Simulation summary

Ga4B2N4AsP (Cm, no. 8) by DD-r²SCANH -> calculated E_gap 2.10 eV
ordered MgS0.5Se0.5 (I-42d, no. 122), -2% (001) biaxial strain by LMBJ -> calculated E_gap 4.50 eV
ordered PtSe0.75S1.25 (P3m1, no. 156) by mBEEF -> calculated E_gap 0.48 eV
Mg4ZnS5 (I-4m2) by DFT (r2SCAN) -> calculated E_gap 3.65 eV
Ga3PSb2 (Pmm2, no. 25) by CAM-B3LYP -> calculated E_gap 2.93 eV
1T-NbS2 (P-3m1, no. 164) by GFN1-xTB (tight binding) -> calculated E_gap 0.00 eV; vs observed: NbS2 (P63/mmc): band gap = 0 eV (a metal, no gap)
Sn2SSe2Te (P3m1, no. 156) by hybrid DFT (HSE06) -> calculated E_gap 0.00 eV
LiSn2I5 (C2), -1% uniaxial strain along [100] by hybrid DFT (HSE06) -> calculated E_gap 1.69 eV
ZnTi5 (P-6m2, no. 187) by DFT-PBEsol -> calculated E_gap 0.00 eV
ordered Hf0.5Ti0.5O2 (C2/m, no. 12) by vdW-DF3-opt2 -> calculated E_gap 2.76 eV; vs observed: Hf0.5Ti0.5O2 (orthorhombic, Pbcn): optical gap = 3.42 eV (nanostructure, nanocrystalline sputtered film, allowed indirect transition, optical transmission)
In2Ga2AsBi3 (Pmm2, no. 25), at the lattice parameters of In2Ga2AsSb3 by DFT-PBEsol -> calculated E_gap 0.00 eV
ScAl3C3 (P63/mmc, no. 194) by DFT (LDA) -> calculated E_gap 0.00 eV